According to PBE, anatase TiO2 [I41/amd] (-1.5% equibiaxial strain in (001)) (remark: without LO-TO splitting) has a highest Γ-point phonon frequency of 631 cm^-1. When unstrained TiO2 (anatase, I41/amd) is measured, the highest zone-centre phonon is 639 cm⁻¹ (powder, Raman).
At the LDA level, argutite (GeO2) (at 8 gigapascals) shows a cell length a of 4.330 Å, a length of lattice vector c of 2.856 Å, a crystallographic density Dx of 6.488 g/cc, a mean nearest-neighbour distance of 1.862 Å, a shortest bond length from O to its first coordination sphere of 1.862 Å and a distance from oxygen to the furthest atom in its first coordination sphere of 1.867 Å. In the lab, GeO2 (P42/mnm) at ambient pressure shows a = 4.395, c = 2.86 Å (X-ray diffraction). In the lab, GeO2 (rutile, P42/mnm) at ambient pressure shows a density of 6.286 g/cm³ (293 K, X-ray).